DFT results

Within r²SCAN+rVV10, Au3 Br1 Se1 (R3m, rhombohedral) is found to have a volume of 26.3 Å³ per atom.

Co1 Cr1 Si1 (Pnma, orthorhombic) was studied in r²SCAN, where its volume equals 12.0 Å³ per atom.

Ga1 O4 Ta1 (I4_1md, tetragonal) was studied in HSE06, where its computed band gap equals 4.05 eV. When Ga1 O4 Ta1 (P2/c) is measured, the band gap is 4.61 eV (powder, diffuse reflectance).

Within r²SCAN, Fr5Pb2F9 (R32) is found to have a computed band gap of 3.75 eV.

Within PBE0, Al1 F6 Tl1 (R-3, rhombohedral) is found to have a volume of 13.7 Å³ per atom.

Within r²SCAN, Ag2 Cu1 Rb3 Sb2 (C2/m, monoclinic) is found to have an energy of formation of -0.37 eV per atom.

Co1 Cs1 F5 (P4/m, tetragonal) was studied in r²SCAN+U, where its energy of formation equals -2.17 eV per atom.

Bi2 Co1 Mn1 O6 (P2_1/c, monoclinic) was studied in r²SCAN+U, where its computed least direct gap equals 1.21 eV.